Computed values

compound & space group & case & functional & remark & result & measured \\
\hline
CoY$_{2}$O$_{4}$ & #139 & - & DFT-PBE & - & volume 11.9 Å³ per atom & - \\
GaInNAs & #160 & uniaxial strain ε = -2% along [0001] & DFT-PBE & - & lattice constant a 3.829 Å; lattice constant c 18.39 Å; density 5.833 g/cm³; mean distance to the nearest neighbour 2.150 Å; shortest distance from Ga to its first shell of neighbours 1.952 Å; longest distance from Ga to its first shell of neighbours 1.952 Å & - \\
BaSr2MgGe2O8 & P-3m1 & -4.5% biaxial strain in the (0001) plane, other dimensions held & r²SCANh & - & theoretical band gap 5.61 eV & - \\
PdNi3Ge2Si2 & Pm & - & rev-vdW-DF2 & - & density of states within about 0.2 eV of the Fermi level 0.295 states/eV per atom & - \\
ordered ZrSn$_{0.5}$Si$_{0.5}$O$_{4}$ & #119 & +1% equibiaxial strain in (001) & DFT-PBEsol & - & mean electron mass 0.72 electron masses & - \\
Ti$_{2}$MnCdO$_{6}$ & #146 & +1.5% equibiaxial strain in (0001) & LDA+U & - & largest spin moment on one atom 4.574 μB & - \\
SnIn$_{7}$Ag$_{4}$ & #215 & - & MACE-MPA-0 (machine-learned potential) & - & energy of formation -0.03 eV per atom & - \\
ScYAlN3 & P3m1 & - & PET-MAD-S 1.6 (machine-learned potential) & - & energy of formation -1.74 eV per atom & - \\
MnCr$_{2}$O$_{4}$ (manganese chromite) & #216 & lattice fixed to that of MnAl$_{2}$O$_{4}$ & DFT-PBEsol & - & mean electron mass 1.17 electron masses & - \\
Sn$_{3}$HfO$_{8}$ & #65 & - & DFT-PBE & - & volume 13.0 Å³ per atom & - \\
WMoS3Se & - & sheet & DFT-PBEsol & - & hole mass (harmonic mean over directions) 0.511 m_e & - \\
Cs2Ge2Cl5Br & Cmmm & - & AM05 & - & theoretical band gap 0.50 eV & - \\
Zn$_{7}$S$_{6}$Se & #160 & - & SevenNet-l3i5 (machine-learned potential) & - & elastic constant C44 24.67 GPa; Poisson's ratio (Hill average) 0.317; longitudinal speed of sound in a polycrystal 5.046 km/s; transverse speed of sound in a polycrystal 2.611 km/s; elastic Debye temperature 316.8 K & - \\
TaSe2 & P63/mmc & at 1 GPa & optB88-vdW & - & density of states within about 0.2 eV of the Fermi level 0.829 states/eV per atom & - \\
ZrTiWC & P-6m2 & - & DFT-PBE & doubtful: it includes the strain energy of another functional's geometry & energy of formation -0.21 eV per atom & - \\
Pb2ZrTiO6 & P4/mmm & at 6 GPa & DFT-r2SCAN & doubtful & mean electron mass 0.79 electron masses & - \\
ordered InGa$_{0.5}$Al$_{0.5}$O$_{3}$ & #8 & +1% equibiaxial strain in (001) & LAK & - & hole mass (harmonic mean over directions) 2.450 m_e & - \\
Cs$_{2}$GeCl$_{3}$I$_{3}$ & #160 & uniaxial strain ε = +0.75% along [0001] & DFT-PBE & - & volume 41.4 Å³ per atom & - \\
Ag$_{3}$LiO$_{2}$ & #72 & +1.12% [010]/[001] shear strain & DFT-PBE & - & mean electron mass 1.40 electron masses & - \\
ordered PdGe$_{0.5}$Si$_{0.5}$ & #31 & +0.75% equibiaxial strain in (001) & DFT-PBE & - & theoretical band gap 0.00 eV & - \\
Sn$_{2}$NF & #31 & - & rev-vdW-DF2 & - & density 5.952 g/cm³; mean distance to the nearest neighbour 2.250 Å; lattice constant a 3.479 Å; lattice constant b 9.280 Å; lattice constant c 4.674 Å; mean distance from the N site to its 4 nearest neighbours 2.230 Å & - \\
4H-silicon carbide & - & +1% equibiaxial strain in (11$\bar{2}$0) & MACE-MPA-0 (machine-learned potential) & - & energy relative to the unstrained cell 3.375 meV/atom; mean in-plane stress, positive in tension 5.049 GPa & - \\
MoTeO6 & Pmn21 & - & DFT-PBE & doubtful & density of states within about 0.4 eV of the Fermi level 0.187 states/eV per atom & - \\
HgPbSeTe & R3m & - & DFT-PBE & - & density 6.501 g/cm³; mean distance to the nearest neighbour 2.842 Å; lattice constant a 4.737 Å; lattice constant c 24.23 Å; mean distance from the Pb site to its 4 nearest neighbours 3.036 Å & - \\
AlLa$_{2}$As$_{3}$ & #187 & P = 2 GPa & DFT-PBEsol & - & lattice constant a 4.036 Å; lattice constant c 10.50 Å; density 5.936 g/cm³; mean distance to the nearest neighbour 2.875 Å; shortest distance from La to its first shell of neighbours 2.986 Å; longest distance from La to its first shell of neighbours 3.335 Å & - \\
Li$_{3}$PO$_{4}$ (trilithium phosphate) & #139 & - & SevenNet-0 (machine-learned potential) & - & volume 8.1 Å³ per atom & Li3PO4 (Pnma): volume 9.93 Å³/atom (diffraction) \\
ordered In$_{0.5}$Al$_{0.5}$Bi & #166 & - & DFT-PBEsol & - & energy of formation 0.11 eV per atom & - \\
TiBiFe2O6 & R3 & -0.75% uniaxial strain along [11-20] & DFT-PBE & doubtful: the cells may differ in a second way, such as a distortion that only some of them made, so their differences needn't come from the stated change & density of states within about 0.2 eV of the Fermi level 0.588 states/eV per atom; spin polarisation near the Fermi level -2.03 %; largest spin moment on one atom 3.423 μB; energy relative to the unstrained cell -2.404 meV/atom; uniaxial stress, positive in tension -0.833 GPa & - \\
Zn$_{5}$CdSeTe$_{5}$ & #156 & +2.4% biaxial strain parallel to (11$\bar{2}$0), zero out-of-plane strain & DFT-PBEsol & - & mean distance to the nearest neighbour 2.637 Å; shortest distance from Cd to its first shell of neighbours 2.777 Å; longest distance from Cd to its first shell of neighbours 2.844 Å & - \\
ScSbSeTe$_{2}$ & - & ultrathin sheet, both in-plane lattice constants changed by +2% & GLLB-SC & - & mean electron mass 0.33 electron masses & - \\
diamond-cubic germanium & - & - & DFT-PBE & - & bulk modulus 60 GPa & bulk modulus 77 GPa (experimental reference value) \\
Pt$_{3}$NbS$_{6}$Se$_{2}$ & #10 & -1% equibiaxial strain in (100) & PBE+D3(BJ) & doubtful & density of states within about 0.4 eV of the Fermi level 0.354 states/eV per atom; energy relative to the unstrained cell 1.893 meV/atom & - \\